Computed values

* rhombohedral In₂Fe₁₅Sm₂ (R-3m): PBE formation energy from the elements 0.07 eV per atom
* orthorhombic InB₇P₈ (Imm2): SevenNet-l3i5 (machine-learned potential) (remark: doubtful: it includes the strain energy of another functional's geometry) formation energy from the elements 0.33 eV per atom
* RbKMn2F10 (Pmc21): PBE+U formation energy from the elements -2.77 eV per atom
* hexagonal SnAgAu₂ (P-6m2): BLYP formation energy from the elements -0.09 eV per atom
* ZrSnS2Se2 (P3m1): PBEsol (remark: doubtful: it includes the strain energy of another functional's geometry) formation energy from the elements -0.93 eV per atom
* tetragonal Zr₃HfO₈ (I-42m): PBEsol (remark: doubtful: it includes the strain energy of another functional's geometry) formation energy from the elements -3.56 eV per atom
* tetragonal Ti₂LaLiO₆ (I-42m): PBEsol formation energy from the elements -3.14 eV per atom
* trigonal GaCuSSe (P-3m1): PET-MAD-S 1.6 (machine-learned potential) (remark: doubtful: it includes the strain energy of another functional's geometry) formation energy from the elements -0.29 eV per atom
* monoclinic PtVS₄ (C2/m): optB88-vdW (remark: doubtful: it includes the strain energy of another functional's geometry) formation energy from the elements -0.67 eV per atom
* Ga4TeSeS2 (P3m1): PBE+D3(BJ) formation energy from the elements -0.53 eV per atom
* orthorhombic Re₂Gd₄ErC₇ (Cmmm): PBE+U formation energy from the elements -0.29 eV per atom
* tetragonal Al₂TiLaO₆ (P4/mmm): PBE formation energy from the elements -2.75 eV per atom
* TaV2N3 (Cm): PBEsol formation energy from the elements -1.35 eV per atom
* trigonal MoAlC (P31m): PBEsol formation energy from the elements 0.00 eV per atom
* ZrWAlC (P3m1), P3m1 order with 33% unlike pairs: PBE (remark: doubtful: it includes the strain energy of another functional's geometry) formation energy from the elements -0.41 eV per atom
* hexagonal NiPtIr₆ (P-6m2): BLYP (remark: doubtful: it includes the strain energy of another functional's geometry) formation energy from the elements 0.23 eV per atom
* LiBaP (P-62m): PBE (remark: doubtful: it includes the strain energy of another functional's geometry) formation energy from the elements -0.87 eV per atom
* cubic RuSrSe₃ (Pm-3m): PBE formation energy from the elements -0.49 eV per atom
* monoclinic Mo₂TiHfSi₄ (Pm): LDA (remark: doubtful: it includes the strain energy of another functional's geometry) formation energy from the elements -0.53 eV per atom
* Ga2NP (P-4m2): LDA formation energy from the elements -0.42 eV per atom
* gamma-Ge3N4 (Fd-3m): r²SCAN (remark: doubtful: it includes the strain energy of another functional's geometry) formation energy from the elements -0.09 eV per atom [observed: Ge3N4 (phase not stated): formation enthalpy = -0.0935 eV/atom (298 K)]
* SbNb2AsO10 (Pm): PBE formation energy from the elements -1.82 eV per atom
* tetragonal TiRuSrBaO₆ (P4/nmm): r²SCAN (remark: doubtful: it includes the strain energy of another functional's geometry) formation energy from the elements -2.73 eV per atom
* orthorhombic HfSiO₄ (Cmc2₁): PBEsol formation energy from the elements -3.05 eV per atom [observed: HfSiO4 (I41/amd): formation enthalpy = -2050 kJ/mol (powder, 298 K, drop solution calorimetry)]
* rhombohedral AlInSc₂O₆ (R3): PBE formation energy from the elements -2.86 eV per atom
* LiVTe3O12 (P2): PBE+U formation energy from the elements -1.64 eV per atom
* cubic Cr₄MgCoO₈ (F-43m): r²SCAN (remark: not the ground state) formation energy from the elements -2.38 eV per atom
* monoclinic TiCr₂KF₁₁ (C2/m): PBE+U formation energy from the elements -3.17 eV per atom
* monoclinic ZnCd₄Te₅ (Cm): PBEsol formation energy from the elements -0.38 eV per atom
* orthorhombic Mn₂Mg₂AsP (Pnma): PBE formation energy from the elements -0.41 eV per atom
* rhombohedral Cu₅As (R32): SevenNet-l3i5 (machine-learned potential) formation energy from the elements 0.05 eV per atom
* trigonal GaCdGeH (P3m1): PET-OMat-S (machine-learned potential) formation energy from the elements 0.25 eV per atom